When hexagonal ZnMoN2 in P-6m2, no. 187 is calculated with r2SCAN meta-GGA, the calculated band gap E_g is 0.00 eV.
We ran r2SCAN+U on NaTlRhMo2O3(PO4)3 in Pmn21 and found that its calculated E_g (direct) is 1.34 eV.
We ran r2SCAN meta-GGA on the (111) surface of Ti2Co2In in P4/mbm and found that its γ_surf is 1.83 J m⁻².
We ran HSE06 hybrid DFT on hexagonal ordered Ga0.75Al0.25N in P6_3mc, no. 186 and found that its calculated band gap E_g is 3.81 eV. As measured, Ga0.75Al0.25N (alloy, P63mc) has a band gap of 3.95 eV (film, 106 nm, 300 K, spectroscopic ellipsometry).